First-principles data

* Mg2 Pb3 S2 Se3 in Imm2, no. 44, +0.75% uniaxial strain along [100]: r2SCAN meta-GGA volume per atom 25 Å^3/atom
* Fe3Ni in Pm-3n: PET-OMat-S (machine-learned potential) volume per atom 12 Å^3/atom
* C6H6N2OS2 in P21, at 0.5 GPa: HSE06+D3(BJ) volume per atom 11 Å^3/atom [experimental value: C6H6N2OS2 (P21) at ambient pressure: volume 11.79 Å³/atom (203 K, diffraction)]
* uranium copper arsenide (UCuAs2) in P4/nmm, no. 129: DFT (PBEsol) volume per atom 18 Å^3/atom
* Ca6HfS8 in Fm-3m, -1.5% uniaxial strain along [111]: r2SCAN meta-GGA volume per atom 24 Å^3/atom
* silver copper selenide (AgCuSe) in P6_3/mmc, no. 194: r2SCAN meta-GGA volume per atom 18 Å^3/atom [experimental value: AgCuSe (Pmmn): volume 17.57 Å³/atom (diffraction)]
* lithium indium nickel fluoride (Li2InNiF8) in Cmmm, no. 65, at 6 GPa: HSE06 hybrid DFT volume per atom 10 Å^3/atom
* Al4 B3 N8 Sc1 in P3m1, no. 156: r²SCAN+D3(BJ) volume per atom 8 Å^3/atom
* BeAs2 in C2/c, -0.8% biaxial strain in the (001) plane: r2SCAN meta-GGA volume per atom 19 Å^3/atom
* Al4 N3 P1 in Cm, no. 8: PET-OMat-S (machine-learned potential) volume per atom 13 Å^3/atom
* TiMo5Ir2 in P-4m2, +4.5% uniaxial strain along [100]: DFT (PBEsol) volume per atom 15 Å^3/atom
* purple plague (AuAl2) in Fm-3m, -1% biaxial strain in the (111) plane: SCAN volume per atom 17 Å^3/atom [experimental value: unstrained AuAl2 (Fm-3m): volume 18.00 Å³/atom (diffraction)]
* Mo1 S7 Te1 W3 in P3m1, no. 156: GFN1-xTB (tight binding) (remark: doubtful: it relaxed to a cell whose proportions differ from the given one's by over 8%) volume per atom 17 Å^3/atom
* Y2CuZn4Ga3 in P-4m2, +1% biaxial strain in the (100) plane: SevenNet-0 (machine-learned potential) volume per atom 18 Å^3/atom
* lead zinc sulfide (PbZn4S5) in I-4m2, no. 119: MS0 volume per atom 22 Å^3/atom
* intermetallic Co2Pt in Cmcm, no. 63, -3.6% uniaxial strain along [100]: DFT-LDA volume per atom 12 Å^3/atom
* NbIrCu4 in F-43m: r2SCAN meta-GGA volume per atom 13 Å^3/atom
* scandium copper oxide (ScCu2O4) in I4_1/a, no. 88: r2SCAN meta-GGA volume per atom 10 Å^3/atom
* mercury tungsten fluoride (HgWF6) in R-3m, no. 166: DFT (PBEsol) volume per atom 22 Å^3/atom
* intermetallic SrMnNiGa2 in C2, no. 5: PET-OMat-S (machine-learned potential) volume per atom 20 Å^3/atom
* Fe2Co2Sn in R-3m: DFT (PBEsol) volume per atom 12 Å^3/atom
* Ta11Cr in Cmmm: r2SCAN meta-GGA volume per atom 18 Å^3/atom
* radium lead phosphide (RaPb2P2) in P-3m1, no. 164: PET-MAD-S 1.6 (machine-learned potential) volume per atom 33 Å^3/atom
* intermetallic AuCu5 in P-62m, no. 189: TM volume per atom 12 Å^3/atom
* intermetallic CuIn3 in P6_3/mmc, no. 194: r2SCAN meta-GGA volume per atom 23 Å^3/atom
* Sb5Se4 in I4/m: r²SCAN+D3(BJ) volume per atom 28 Å^3/atom
* intermetallic NiRu3Co2 in Amm2, no. 38, +3% biaxial strain in the (100) plane: DFT (PBEsol) volume per atom 12 Å^3/atom
* Hg1 Pb4 S1 Se4 in R3m, no. 160: PET-MAD-S 1.6 (machine-learned potential) volume per atom 36 Å^3/atom
* ordered Sn0.5Ge0.5O2 in Cmmm, no. 65, +2.4% biaxial strain in the (100) plane: TPSS volume per atom 11 Å^3/atom
* Ba2 Cu1 O7 Si2 in P-42_1m, no. 113, at 6 GPa: DFT (PBEsol) volume per atom 14 Å^3/atom [experimental value: Ba2 Cu1 O7 Si2 (P-421m) at ambient pressure: volume 15.19 Å³/atom (diffraction)]
* Ca2 Ge1 In6 Si1 in Amm2, no. 38: DFT-LDA volume per atom 25 Å^3/atom
* intermetallic NiPtAu2Ag4 in Pm, no. 6, -1.5% biaxial strain in the (001) plane: CHGNet 0.3.0 (machine-learned potential) volume per atom 17 Å^3/atom